First-principles data

- PbSi₇C₈ [P4̄m2]: DFT (r2SCAN) calculated band gap Eg 1.0 eV
- Sr₈RuIr₃ [Pm3̄m]: PBEsol+SOC calculated band gap Eg 0.0 eV
- CsYHgSe₃ [Cmcm]: hybrid DFT (HSE06) calculated band gap Eg 2.3 eV; vs measured: band gap 2.54 eV (orthorhombic, single crystal, (001) face, measured on (001) crystal face)
- SiTe₂ [Fdd2]: hybrid DFT (HSE06) calculated band gap Eg 1.9 eV
- ordered InSi₀.₅Ge₀.₅O₃ [P31m]: hybrid DFT (HSE06) calculated band gap Eg 3.1 eV
- AlZr₂Ti [P4/mmm]: DFT-PBEsol calculated band gap Eg 0.0 eV
- GeO₂ [I4̄]: DD-PBE0 calculated band gap Eg 7.9 eV; vs measured: GeO2 (rutile, P42/mnm): band gap 4.68 eV (10 K, optical absorption)
- CdSbO2F [P21/m]: r²SCAN+D3(BJ) calculated band gap Eg 2.6 eV
- Hf₃MoRu₂ [P4/mmm]: LAK calculated band gap Eg 0.0 eV
- Rb₂PdF₃I [Amm2]: hybrid DFT (HSE06) calculated band gap Eg 2.0 eV
- Al4BAs3Sb2 [R3m], at 1 GPa: MS-PBEl calculated band gap Eg 0.0 eV
- ordered In₀.₅Al₀.₅P₀.₇₅Sb₀.₂₅ [Cm]: B1WC calculated band gap Eg 1.4 eV